First-principles data

Zr3N (R-3c), (0001)-plane biaxial strain: -0.75% by r²SCAN → density of states at the Fermi level 0.769 states/eV per atom, elastic strain energy 1.735 meV atom⁻¹, average in-plane stress (σ_xx + σ_yy)/2 (tensile > 0) -1.978 GPa
fluorite-type nickel disilicide, at p = 9 GPa by GGA-PBEsol → volume per atom 12.4 Å³ per atom [lab value: NiSi2 (Fm-3m) at ambient pressure: volume 13.17 Å³/atom (diffraction)]
Li4GeSiS6 (Cm) by GGA-PBE → unit-cell edge length a 6.816 Å, b 11.74 Å, length of lattice vector c 6.105 Å, D_calc 2.181 g cm⁻³, average nearest-neighbour interatomic distance 2.244 Å, β (conventional cell) 90.35 degrees
tridymite-type aluminum phosphate (P63mc), (0001)-plane biaxial strain: +2.4% by PBE+D3(BJ) → calculated VBM–CBM gap 5.13 eV [lab value: unstrained AlPO4 (phase not stated): optical gap 8.1 eV]
Ga7AlP3As5 (Cm), +1.6% equibiaxial strain in (001), other strain components zero by GGA-PBEsol → average nearest-neighbour interatomic distance 2.416 Å, shortest bond length from As to its first coordination sphere 2.441 Å, longest As–neighbour distance in the first coordination sphere 2.493 Å
epsilon-zirconium dihydride, at p = 12 GPa by GGA-PBEsol → electronic density of states near the Fermi level (within about 0.2 eV) 0.155 states/eV per atom, direction-averaged Drude plasma frequency 4.057 eV, intraband plasma energy for polarisation parallel to the basal plane 3.985 eV, free-carrier plasma energy in the c direction 4.199 eV, direction-averaged resistivity scaling figure of merit (ρ_0λ) 18.77 10⁻¹⁶ Ω m², basal-plane ρλ 19.45 10⁻¹⁶ Ω m²
BaCoSO (Cmcm), (100)-plane biaxial strain: -2% by WC → net magnetization 0.74 Bohr magnetons per atom
Hf3TiN4 (R-3m), (0001)-plane biaxial strain: +2% by GGA-PBE → electronic density of states near the Fermi level (within about 0.2 eV) 0.323 states/eV per atom